DFT results

r2SCAN run on Ir7Sc4Si6 (space group #229) finished: density = 10.90 g/cm³, energy relative to competing phases = -29 meV per atom, cohesive energy of the solid = 6.64 eV atom⁻¹, DOS(EF) = 0.37 per eV per atom
r2SCAN run on AlB2-type B2Ta (space group #191) finished: modulus of rigidity = 210 GPa, modulus of elasticity in tension = 516 GPa [lab value: shear modulus 228 GPa (powder), Young's modulus 550 GPa]